First-principles data

When BI3 (P63/m) at ambient pressure is measured, the volume is 38.96 Å³/atom (diffraction). Calculations on BI3 (P63/m) (at 2 GPa) with rev-vdW-DF2 yield a volume of 33 Å³/atom.
Calculations on C4H4TlI3N2 (P-1) with PBE0+SOC yield a calculated band gap of 3.4 eV.
Calculations on C3H6N8O6 (P-1) (at 2 GPa) with DD-r²SCANH yield a calculated smallest direct gap of 4.433 eV.
Calculations on Zr3S4Te2 (P3m1) (at 4.5 GPa) with r²SCAN+D3(BJ) yield a change in volume of -9.628 %.
With r2SCAN meta-GGA, we obtain for Ni3IrY4 (I4/mmm) a calculated band gap of 0.0 eV.
With DFT (PBEsol), we obtain for GaIn4N4As (I-4m2) a reflectance at 589 nm of 23.39 %, a refractive index at 589 nm of 2.822, an extinction coefficient at 589 nm of 0.355, a refractive index at 193 nm of 1.743 and an extinction coefficient at 193 nm of 1.841.
Calculations on AgCo7Ta4 (R-3m) with r2SCAN meta-GGA yield a lattice constant a of 4.765 Å, a lattice constant c of 24.63 Å, a density of 12.80 g/cm³, a mean distance to the nearest neighbour of 2.522 Å, a shortest distance from Co to its first shell of neighbours of 2.361 Å and a longest distance from Co to its first shell of neighbours of 2.539 Å.
With DFT (PBEsol), we obtain for ordered Mg0.2Cd0.8S0.6Te0.1Se0.3 (Pm) (at 6 GPa) a hole mass (harmonic mean over directions) of 0.430 m_e.